DFT results

| Compound | Symmetry | Case | Method | Remark | Result | lab value |
|---|---|---|---|---|---|---|
| wurtzite CdSe | #186 | - | SevenNet-0 (machine-learned potential) | - | c44 11.06 GPa; Poisson's ratio ν_H in the Hill approximation 0.373; speed of sound (longitudinal, polycrystalline) 3.388 km/s; transverse wave speed c_T in a polycrystalline solid 1.526 km/s; Debye temperature Θ_D from the average sound velocity 164.9 K | C44 = 13.2 GPa (at room temperature, on a single crystal), Poisson's ratio = 0.37, longitudinal speed of sound = 3.86 km/s (single crystal, 300 K, piezoelectrically active mode), transverse speed of sound = 1.59 km/s, Debye temperature = 181 K |
| Cs3NbO8 | I-42m | - | PBE | doubtful | directional harmonic mean hole mass ⟨1/m_h*⟩⁻¹ 5.046 m₀ | - |
| hexagonal TiB2 | - | -1% biaxial strain in the (11-20) plane | SevenNet-0 (machine-learned potential) | without LO-TO splitting | ω_max(Γ) 835 cm^-1 | - |
| NaMgP | #186 | +1.5% biaxial strain in the (0001) plane | HSE06@PBE | - | calculated minimum direct energy gap 1.692 eV | - |
| wurtzite AlP | #186 | - | MACE-MPA-0 (machine-learned potential) | - | c44 36.48 GPa; Poisson's ratio ν_H in the Hill approximation 0.297; empirically estimated Vickers hardness 6.499 GPa; speed of sound (longitudinal, polycrystalline) 8.032 km/s; transverse wave speed c_T in a polycrystalline solid 4.313 km/s; Debye temperature Θ_D from the average sound velocity 521.4 K | AlP (F-43m): microindentation hardness = 5.5 GPa, Debye temperature = 687 K (300 K) |
| BiTiO3 | P4mm | - | r²SCAN+rVV10 | - | density of electronic states g(E) within roughly 0.2 eV on either side of the Fermi level 0.329 states/eV per atom; spin polarization ratio near the Fermi energy 55.41 %; largest single-site spin moment (m_max) 0.540 μ_B | - |
| L10 TiGa | P4/mmm | +2.4% biaxial strain in the (001) plane, other dimensions held | SevenNet-0 (machine-learned potential) | - | lowest optical-branch frequency at the BZ center (negative for an imaginary mode) 147.2 cm^-1 | - |
| CaZrO3 | P3m1 | +1% biaxial strain in the (0001) plane | LDA | - | lowest optical-branch frequency at the BZ center (negative for an imaginary mode) 172.7 cm^-1; ε_∞ (isotropic average) 4.688; polarization-averaged long-wavelength refractive index 2.165; Δn (n_e − n_o) -0.070 | unstrained CaZrO3 (orthorhombic perovskite, Pnma): refractive index = 2.06 (at 589 nm, greatest principal value) |
| SnSi2CGe2 | #119 | - | LAK | - | calculated electronic band gap 0.00 eV | - |
| NaFeO2 | C2/m | -2% uniaxial strain along [001] | r2SCAN | - | volume 10.3 Å^3/atom | unstrained NaFeO2 (Pna21): volume = 13.60 Å³/atom (diffraction) |
| Pd2In | #194 | - | LDA | - | volume 15.9 Å^3/atom | - |
| ordered In0.75Al0.25N | #6 | +1% uniaxial strain along [100] | PBE0@PBE | - | calculated electronic band gap 1.92 eV | - |